Computed values

Compound; Symmetry; System; Theory; Remark; Result; measured
Nb1 Os1 Ti1(010) surface; Cmcm; -; DFT (r2SCAN); -; work function 4.56 eV; -
TaMo2; I4/mmm; (105) surface; r2SCAN+rVV10; -; work function 4.31 eV; -
Rb2 Sn1 Te4 Zn1; I-4; -; hybrid DFT (HSE06); -; atomic volume 40.4 Å3/atom; -
Li2CaAu3; P63/mmc; -; DFT (r2SCAN); -; "ρ 9.56 g/cm^3; energy relative to the most stable decomposition products 8 meV atom⁻¹; atomisation energy per atom 3.22 eV per atom; N(E_F) 0.30 per eV per atom"; -
half-Heusler ZrPdSn; -; -; a fit to the RPA's screening (on r2SCAN's bands); -; screening wavenumber 1.36 Å⁻¹; -
Al2 C1 N2 Ti4 V1; R3m; neutral N vacancy defect, N-rich; DFT (r2SCAN); -; ΔE_f 4.08 eV; -
LiH5C3O4; P21/c; -; r2SCAN+rVV10; -; atomic volume 9.1 Å3/atom; -
Cr1 Sb2 Zr5; I4/mcm; -; DFT (r2SCAN); -; bulk modulus 110 GPa; -
Cd1 Ge1 Li1(10-2) surface; P21/c; -; DFT (r2SCAN); -; E_surf 0.51 J m⁻²; -
Mg24Zn4Ni3SnO32; I4/mmm; -; r2SCAN+U; the magnetic order is undecided; "largest atomic magnetic moment 1.64 μ_B; magnetization 0.00 T; abs(P(E_F)) 64 %; E(lowest non-FM order) − E(FM) -10 meV per magnetic atom"; -
Si1 Y2 Zn5(001) surface; P21/m; -; r2SCAN+rVV10; -; E_surf 1.33 J m⁻²; -
In1 Se3; P1; -; DD-r2SCANH with spin-orbit coupling; -; lowest direct band-to-band transition energy minus band gap in DD-r2SCANH 0.09 eV; -
BaCuS3; P21/c; -; DFT (r2SCAN); -; bulk modulus 43 GPa; -
TeOF2; P21; -; DD-r2SCANH with spin-orbit coupling; -; theoretical E_gap 7.09 eV; -
AgInTe2; I-42d; -; HSE06+D3; -; atomic volume 32.3 Å3/atom; volume = 33.02 Å³/atom (diffraction)
Gd2 O2 Te1; I4/mmm; -; TASK; -; theoretical TASK lowest direct band gap minus fundamental band gap 0.30 eV; -
Hf6NiSb2; P-62m; (11-20) surface; BEEF-vdW, on RPBE's structures; -; "E_ads(H) from BEEF-vdW -1.14 eV; E_ads(Cl) from BEEF-vdW -2.88 eV; E_ads(H) − E_ads(Cl) (BEEF-vdW) 1.74 eV"; -
Cu3 P7 Sn1; P21/m; -; hybrid DFT (HSE06); -; "p-type Fermi surface complexity factor calculated with the HSE06 hybrid functional 2.4; HSE06 hole effective mass along the lightest direction 0.30 m_e; HSE06 hole effective mass along the heaviest direction 1.06 m_e; minimum same-k energy spacing between the topmost valence band and the next near the valence band maximum in HSE06 0.22 eV; assured valence-band Fermi surface complexity factor N_v*K* from HSE06 2.4; assured HSE06 hole DOS effective mass 1.02 m_e"; -
Co1 Ga4 Pr2 Si2(001) surface; I4/mmm; no spin; DFT (r2SCAN); -; work function 2.61 eV; -
SrNiIn4; Cmcm; -; r2SCAN+rVV10; -; total magnetic moment per atom 0.00 μB per atom; -
Al1 Ho2 Si2(121) surface; Immm; -; RPBE; -; adsorption energy of atomic nitrogen at the GGA-RPBE level -0.73 eV; -
Ni8 U1(301) surface; I4/mmm; no spin; DFT (r2SCAN); -; work function 4.39 eV; -
Ni3 O8 Sb1 Zn2(01-12) surface; R-3m; -; RPBE; -; "adsorption energy of atomic hydrogen at the GGA-RPBE level -1.039 eV; CO adsorption energy (RPBE) -0.31 eV; E_ads(H) − E_ads(CO) (RPBE) -0.73 eV"; -
Ga3O3N; R-3m; -; the study of doping limits (r2SCAN, against HSE06's band edges); -; "n-type doping limit below the CBM -0.11 eV; p-type Fermi-level pinning energy above the valence-band maximum 2.75 eV"; -